{"compound": "ThCo2Sn2", "space_group": "P4/nmm", "system": "ferromagnetic configuration", "method": "DFT (PBEsol)", "total magnetic moment per atom [μ_B/atom]": 0.13}
{"compound": "MnFePdNi", "space_group": "P4mm", "method": "DFT (PBEsol)", "total magnetic moment per atom [μ_B/atom]": 1.88}
{"compound": "MnCl2", "system": "sheet, on the lattice of CoCl2", "method": "DFT (PBEsol)", "total magnetic moment per atom [μ_B/atom]": 1.67}
{"compound": "Fe2CoNi5", "space_group": "Pmmm", "system": "-2.4% biaxial strain in the (100) plane", "method": "WC", "total magnetic moment per atom [μ_B/atom]": 1.29}
{"compound": "MgNi2O4", "space_group": "Fd-3m", "method": "r2SCAN+rVV10", "total magnetic moment per atom [μ_B/atom]": 0.29}
{"compound": "Fe3Co", "space_group": "Cmmm", "measured": "Fe3Co (phase not stated): saturation moment per atom = 2.5 μB (approximate peak value of Fe-Co alloys near this composition)", "method": "DFT (PBEsol)", "total magnetic moment per atom [μ_B/atom]": 2.22}
{"compound": "BaMnSb2", "space_group": "I4/mmm", "system": "-1% biaxial strain in the (001) plane", "method": "DFT (PBE)", "total magnetic moment per atom [μ_B/atom]": 0.00}
{"compound": "GdYO3", "space_group": "P3m1", "method": "DFT (PBE)", "total magnetic moment per atom [μ_B/atom]": 1.40}
{"compound": "NiAs-type manganese selenide", "system": "ε_biax = -2% in the (0001) plane", "method": "PBE0", "total magnetic moment per atom [μ_B/atom]": 0.00}
{"compound": "CoFe", "space_group": "Cmmm", "measured": "CoFe (Pm-3m): net moment = 2.42 μB/atom (at room temperature, by vibrating sample magnetometry, on an annealed powder)", "method": "vdW-DF", "total magnetic moment per atom [μ_B/atom]": 2.13}
{"compound": "L12 Fe3Ni", "method": "revTPSS", "total magnetic moment per atom [μ_B/atom]": 1.76}
{"compound": "CsPdCrF6", "space_group": "Imma", "method": "DFT (r2SCAN)", "total magnetic moment per atom [μ_B/atom]": 0.11}
{"compound": "Sr2ZrRuO6", "space_group": "C2/m", "system": "+3% [100] uniaxial strain", "method": "DFT (PBE)", "total magnetic moment per atom [μ_B/atom]": 0.20}
{"compound": "SrVO2Se", "space_group": "P4/mmm", "system": "on the lattice of SrNbO2Se", "method": "DFT (PBEsol)", "remark": "doubtful", "total magnetic moment per atom [μ_B/atom]": 0.20}
{"compound": "LiCo4Au2Cd", "space_group": "Pmmm", "method": "DFT (PBE)", "total magnetic moment per atom [μ_B/atom]": 0.82}
{"compound": "MnZn", "space_group": "Pm-3m", "system": "constrained to the AgZn lattice", "method": "PW91", "total magnetic moment per atom [μ_B/atom]": 1.78}
{"compound": "YbReMnSb2", "space_group": "P3m1", "system": "at 2 GPa", "method": "MS2", "remark": "4f moments left out", "total magnetic moment per atom [μ_B/atom]": 0.49}
{"compound": "Hf3V2S2Se8", "space_group": "P3m1", "system": "+0.8% [1-100] uniaxial strain", "method": "PBE+D3(BJ)", "remark": "doubtful: the run may have ended in a false, metastable or unconverged electronic or spin state", "total magnetic moment per atom [μ_B/atom]": 0.07}
{"compound": "Fe2PtNi", "space_group": "I4/mmm", "method": "DFT (LDA)", "total magnetic moment per atom [μ_B/atom]": 1.58}
{"compound": "Sr2RuNbO6", "space_group": "C2/m", "system": "-1% [010] uniaxial strain", "method": "DFT (PBEsol)", "total magnetic moment per atom [μ_B/atom]": 0.10}
{"compound": "NiBr2", "system": "sheet", "method": "PBEsol+U", "total magnetic moment per atom [μ_B/atom]": 0.67}
{"compound": "MnFe2Co4Ni5", "space_group": "Pmmm", "system": "P = 4 GPa", "method": "r2SCAN+rVV10", "total magnetic moment per atom [μ_B/atom]": 1.61}
{"compound": "BaFe2TiO6", "space_group": "R3", "method": "revPBE", "total magnetic moment per atom [μ_B/atom]": 0.00}
{"compound": "Co3CdN", "space_group": "Pm-3m", "system": "ferromagnetic configuration", "method": "DFT (PBEsol)", "total magnetic moment per atom [μ_B/atom]": 0.61}